1. Li2MnSnSe4 (I-4), -3% (001) biaxial strain: HSE theoretical band gap 2.49 eV; vs lab value: unstrained Li2MnSnSe4 (orthorhombic): band gap 2.03 eV
2. GaAl2BAs4 (P3m1): GGA-PBEsol (remark: doubtful: the gap is so narrow that the bands may be crossed or inverted) theoretical band gap 0.06 eV
3. W2CoIr3 (R-3m), at the lattice parameters of Nb2CoIr3: HSE density of states within about 0.2 eV of the Fermi level 0.621 states/eV per atom, spin polarisation near the Fermi level 3.11 %, largest spin moment on one atom 2.074 μB
4. HfZrS4 (P2/m): GW (G₀W₀@HSE06) theoretical band gap 1.99 eV
5. CaWO4 (I41/a), +0.75% biaxial strain in the (001) plane: LDA volume 12.4 Å³/atom; vs lab value: unstrained CaWO4 (I41/a): volume 13.04 Å³/atom (298 K, diffraction)
6. InAl2P2Sb (Cm): r²SCAN bulk modulus 70 GPa
7. B2 RuHf: PET-OMAD-S (machine-learned potential) shear modulus (Hill average) 98.31 GPa, Young's modulus (Hill average) 252.8 GPa, elastic constant C11 373.6 GPa, elastic constant C12 107.9 GPa, elastic constant C44 80.24 GPa, highest zone-centre vibration of the computed cell 202.0 cm⁻¹
8. BaCa3Se4 (P4/mmm): AM05 formation energy -2.07 eV/atom
9. RuGe2 (C2/m), uniaxial strain ∥ [100]: +1%: LDA (VWN) density of states within about 0.2 eV of the Fermi level 0.223 states/eV per atom
10. Nb2ZnC (P6_3/mmc): rVV10 formation energy -0.38 eV/atom
11. cubic strontium titanate: r2SCAN+D3(BJ)-ATM volume 11.9 Å³/atom; vs lab value: volume 11.85 Å³/atom (diffraction)
12. 1T-zirconium disulfide (P-3m1): HSE06+D3(BJ) theoretical band gap 1.66 eV; vs lab value: band gap 1.78 eV (single crystal, optical absorption)